Crystal  Symmetry  Case  experiment  Theory  Remark  Result
zinc-blende BeSe  F-43m  -  -  Boltzmann equation in r²SCAN  -  share of the lattice thermal conductivity that is tunnelling between modes at 300 K by the Boltzmann equation in r2SCAN 0.34 %; ratio of the best direction's lattice thermal conductivity to the worst's at 300 K by the Boltzmann equation in r2SCAN 1.00; lattice thermal conductivity in its worst direction at 300 K by the Boltzmann equation in r2SCAN 100.19 W/(m K); mean width of the phonons, as a share of their frequency, at 300 K by the Boltzmann equation in r2SCAN 0.20 %; mean lattice thermal conductivity in r2SCAN at 300 K 100.0 W/(m K)
InGeSe  R-3m  temperature: 600, bands: hse06, carriers: holes, doping: 19  -  phonons at Γ and the response to a field (r²SCAN)  -  static permittivity, as AMSET was given it 11.1; polar phonon's effective energy 24 meV
CePt3Si  P4mm, tetragonal  -  -  r²SCAN  -  volume 18.4 Å³ per atom
Ti3TaC  C2/m, monoclinic  -  -  r²SCAN  -  formation energy -0.35 eV per atom
Zr2Co2Ga  Immm, orthorhombic  -  -  r²SCAN  -  largest atomic moment 1.03 μB; magnetisation 0.23 T; size of the spin polarisation at Fermi level 24 %; lead of parallel spins over the best other order 18 meV per magnetic atom
Sc6AsS3  P2_1/m, monoclinic  -  -  phonons alone in r²SCAN, at 300 K  -  mean free path of electrons at 300 K in r2SCAN, with any correction for spin-orbit coupling 2.7 nm; phonon-limited resistivity at 300 K 147.57 μΩ cm
L12 Pd3Au  Pm-3m  -  -  r²SCAN  -  spin polarisation of the current, negative for the minority spin 4 %; lowest plasma frequency of any direction 6.16 eV; highest plasma frequency of any direction 6.16 eV; resistivity times mean free path 8.0 10⁻¹⁶ Ω m²; resistivity times mean free path, along the best axis 8.0 10⁻¹⁶ Ω m²; resistivity times mean free path, along the worst axis 8.0 10⁻¹⁶ Ω m²
TlSbO3  R-3, rhombohedral  -  TlSbO3 (P6322): volume 17.40 Å³/atom (diffraction)  rev-vdW-DF2  -  volume 18.1 Å³ per atom
CuCo4InSe8  F-43m, cubic  -  -  r²SCAN  -  volume 19.0 Å³ per atom
lead tetraborate  Pmn2_1, orthorhombic  -  formation enthalpy -2858 kJ/mol (298 K)  r²SCAN+rVV10  -  formation energy -2.48 eV per atom
Y3VO6  Ia-3, cubic  -  -  r²SCAN+U  the magnetic order is undecided  magnetic moment 0.20 μB per atom
Zn3Mo2O9  P2_1/m, monoclinic  -  -  r²SCAN  -  bulk modulus 51 GPa
Sc3IrAl3Si2  P-62m, hexagonal  -  -  r²SCAN  -  bulk modulus 120 GPa
thortveitite (scandium pyrosilicate)  -  -  -  r²SCAN  -  lattice thermal conductivity in its best direction at 300 K by the Boltzmann equation in r2SCAN 9.84 W/(m K)
Cu7Al  Fm-3m, cubic  -  -  r²SCAN  -  mean ε2 of the transitions between bands from 800 to 2500 nm 24.0; mean absorption of a small sphere in water from 700 to 1350 nm 1.4 μm² per μm³; mean absorption of a small sphere in water from 400 to 700 nm 28.4 μm² per μm³
orthorhombic lanthanum lutetium oxide  -  -  -  r²SCANh  -  volume 14.6 Å³ per atom
PuTa2Ru3  P4/mmm  -  -  r²SCAN, with independent particles  -  film's extinction coefficient k at 193 nm 2.83; film's refractive index n at 193 nm 1.50; thickness for an optical density of 3 at 193 nm 38 nm
chalcopyrite BeSnAs2  I-42d, tetragonal  -  -  AMSET without the carriers' screening of phonons (r²SCAN's bands fitted to HSE06's, with spin-orbit coupling)  -  mobility of holes at 900 K by AMSET 88 cm²/(V s); peak power factor with holes at 900 K by AMSET 55.5 μW/(cm K²); Seebeck coefficient with 10¹⁹ holes per cm³ at 900 K by AMSET 410 μV/K; peak figure of merit with holes at 900 K for an assumed lattice 1.72; mobility of holes at 900 K by AMSET along the second-best axis 92 cm²/(V s); rate at which polar phonons scatter holes in the pure crystal at 900 K 42.0 per ps
MgGa2SiN4  I-42m  -  -  HSE  -  calculated band gap 4.19 eV
Dy2MnPtO6  P2_1/c, monoclinic  -  -  r²SCAN+U  without scattering by spins  lattice thermal conductivity along a at 300 K by the Boltzmann equation in r2SCAN+U 2.80 W/(m K); lattice thermal conductivity along b at 300 K by the Boltzmann equation in r2SCAN+U 3.21 W/(m K); lattice thermal conductivity along c at 300 K by the Boltzmann equation in r2SCAN+U 2.60 W/(m K); lattice thermal conductivity in its best direction at 300 K by the Boltzmann equation in r2SCAN+U 3.21 W/(m K); mean lattice thermal conductivity with one isotope of each element at 300 K by the Boltzmann equation in r2SCAN+U 2.85 W/(m K)
defect chalcopyrite CdIn2Te4  I-4  -  -  r²SCAN  -  bulk modulus 25 GPa
V2Al  I4/mmm, tetragonal  -  -  r²SCAN  -  bulk modulus 126 GPa
ilmenite-type magnesium metastannate  R-3, rhombohedral  gap: HSE06, wavelength: 589, thickness: 500  -  r²SCAN  -  calculated Kane energy of the transition across the least direct gap 7.73 eV
Hf2ZrN  Cmmm, orthorhombic  -  -  r²SCAN  -  density 10.87 g/cm³; energy above competing phases 6 meV/atom; cohesive energy 6.84 eV/atom; states at Fermi level 0.40 per eV per atom
4H-stannic sulfide  -  -  -  optB86b-vdW  -  magnetic moment 0.00 μB per atom
Ba3Bi5(113) slab  Fdd2, orthorhombic  -  -  r²SCAN+rVV10  -  surface energy 0.55 J/m²
lutetium carbodiimide  R32, rhombohedral  -  -  HSE  -  calculated least direct gap 5.03 eV; density 4.61 g/cm³; energy above competing phases 46 meV/atom
tricalcium tungstate  R-3, rhombohedral  -  Ca3WO6 (P21/c): formation enthalpy -2930 kJ/mol (298 K, thermochemical tables)  r²SCAN  -  formation energy -3.08 eV per atom
CsAs2Te4  P1  (102) surface  -  r²SCAN+rVV10  -  surface energy 0.24 J/m²
AgScSe2  P-3m1  -  -  HSE  -  calculated least direct gap 2.21 eV
ZnIn2TeS3  P2/m, monoclinic  -  -  r²SCAN+rVV10  -  lattice thermal conductivity in its best direction at 300 K by the Boltzmann equation in r2SCAN 6.16 W/(m K)
LaY3S6  P2_1/m, monoclinic  -  -  r²SCAN+rVV10  -  lattice thermal conductivity along a at 300 K by the Boltzmann equation in r2SCAN 2.87 W/(m K); lattice thermal conductivity along b at 300 K by the Boltzmann equation in r2SCAN 5.13 W/(m K); lattice thermal conductivity along c at 300 K by the Boltzmann equation in r2SCAN 3.64 W/(m K); free path beyond which half of the heat is carried at 300 K by the Boltzmann equation in r2SCAN 40.8 nm; mean lattice thermal conductivity with one isotope of each element at 300 K by the Boltzmann equation in r2SCAN 3.89 W/(m K); share of the heat-carrying phonons' scattering that is by four-phonon collisions at 300 K by the Boltzmann equation in r2SCAN 3.7 %